DFT results

Task: estimate the PBEsol+D3(BJ) result for the CeTeCl (100) surface in P4/nmm (t_film = 6.6 Å).
Answer: D(E) averaged from about 0.2 eV below to about 0.2 eV above E_F 4.561 states/eV per atom, spin polarization around the Fermi energy 98.72 % and maximum local spin moment 0.957 μB

Q: What does HSE06 give for an As substitutional on In (AsIn) in delafossite AgInO2 in R-3m (1/7 substitution)?
A: The calculated maximum bandgap in the neighbourhood of the Fermi energy is 1.754 eV and the calculated energy of the lowest unoccupied state relative to the highest occupied state is 1.754 eV.
Measurements on undoped AgInO2 (3-layer polytype, R-3m) find a band gap of 2.05 eV (powder, diffuse reflectance).

Q: What does r2SCAN+rVV10 give for MnNiCu2 in I-4m2 (remark: doubtful: it includes the strain energy of another functional's geometry)?
A: The E_form is -0.10 eV per atom.

Q: What does Stillinger-Weber (force field) give for ZnCd5S2SeTe3 in Cm?
A: The bulk modulus B_0 is 52 GPa.

Q: What does vdW-DF give for a Sn substitutional on Sb (SnSb) in CdSb2O6 in P-31m (1/6 substitution) (remark: doubtful: it includes the strain energy of another functional's geometry)?
A: The substitution energy is 0.59 eV.

Task: estimate the HSE06 result for the Ag2SnSSe2 (010) surface in Cmc2_1 (t_film = 10.9 Å).
Answer: IP 6.04 eV

Task: estimate the WC result for Hg2Zn2S3Se in Cm (remark: doubtful: it includes the strain energy of another functional's geometry).
Answer: E_form -0.51 eV per atom

Task: estimate the HISS result for FrVTe2 in C2/c.
Answer: maximum local spin moment 2.217 μB

Task: estimate the r2SCAN+D3(BJ)-ATM result for the neutral Cd vacancy (VCd) (site 1 of 2) in Cd4Hg2SSe5 in R3 (24-atom supercell, referenced to the pure elements).
Answer: defect formation enthalpy ΔH_f 3.75 eV

Q: What does r2SCAN give for the Hf3ZrN3 (11-20) surface in R3m (t_film = 8.0 Å)?
A: The workfunction is 3.48 eV.

Q: What does rev-vdW-DF2 give for the neutral Ga vacancy (VGa) in Ca3Pd2Ga3Ge in P31m (27-site supercell)?
A: The D(E) averaged from about 0.4 eV below to about 0.4 eV above E_F is 0.417 states/eV per atom.

Q: What does r2SCAN+SOC give for Pd2AuBi in Fm-3m?
A: The D(E) averaged from about 0.4 eV below to about 0.4 eV above E_F is 0.377 states/eV per atom.

Task: estimate the PBEsol result for the K2OsBr6 (001) surface in C2/m (t_film = 5.9 Å).
Answer: net spin moment 0.22 Bohr magnetons per atom

Task: estimate the HSE06 result for the neutral O vacancy (VO) (site 3 of 3) in Sr2ZrTaO6 in P-1 (30-site supercell).
Answer: D(E) averaged from about 0.4 eV below to about 0.4 eV above E_F 0.221 states/eV per atom

Task: estimate the HSE06 result for the InGa4AsSb4 (010) surface in Cm (t_film = 6.5 Å).
Answer: calculated E_g (direct) 0.944 eV

Q: What does r2SCAN+D3(BJ) give for a 2D sheet of ZrBrCl in R3m (2-layer) (remark: doubtful)?
A: The IP is 4.20 eV.

Q: What does HSE06 give for the YTe2 (100) surface in P4/nmm (t_film = 6.6 Å) (remark: doubtful: it includes the strain energy of another functional's geometry)?
A: The E_surf is 0.65 J/m2.

Task: estimate the r2SCAN result for the HfS (110) surface in I4_1md (t_film = 11.9 Å).
Answer: electron affinity (EA) 2.78 eV

Q: What does PBEsol give for HfZrAl in P6_3/mmc?
A: The second-order elastic constant C33 is 200.7 GPa, the second-order elastic constant C44 is 63.33 GPa, the frequency of the highest optical mode at Γ in the computed cell is 300.5 cm⁻¹, the mixing enthalpy with respect to P63/mmc Zr2Al and P63/mmc Hf2Al is 9.224 meV atom⁻¹, the Poisson's ratio from the Hill-averaged bulk and shear moduli is 0.277 and the polycrystalline longitudinal elastic wave velocity v_l is 4.822 km/s.

Q: What does r2SCAN give for an Al substitutional on Cd (AlCd) in CdCr2S4 in I4_1/amd (1/4 substitution)?
A: The substitution energy is -0.49 eV.

Q: What does vdW-DF give for a neutral Zn-on-Sc antisite (ZnSc) (next to 1 Ni, 6 Sc and 7 Zn) in Sc6NiZn5 in Cmmm (36-atom supercell, referenced to the pure elements) (remark: doubtful: it includes the strain energy of another functional's geometry)?
A: The defect formation enthalpy ΔH_f is 0.37 eV.

Task: estimate the r2SCAN result for an O substitutional on S (OS) in Zr4CuSe4S4 in I-4m2 (1/8 substitution).
Answer: length of lattice vector a 7.463 angstrom, cell length c 10.58 angstrom, d_avg (doped site to nearest atom) 2.122 angstrom and lattice volume change on a per-atom basis 0.034 %

Task: estimate the HSE06 result for CaZrTeO6 in P312.
Answer: length of lattice vector a 5.357 angstrom and cell length c 4.975 angstrom

Task: estimate the PBEsol result for the (100) surface of YPd2Ga in Pnma (10.9 Å film).
Answer: D(E) averaged from about 0.2 eV below to about 0.2 eV above E_F 0.620 states/eV per atom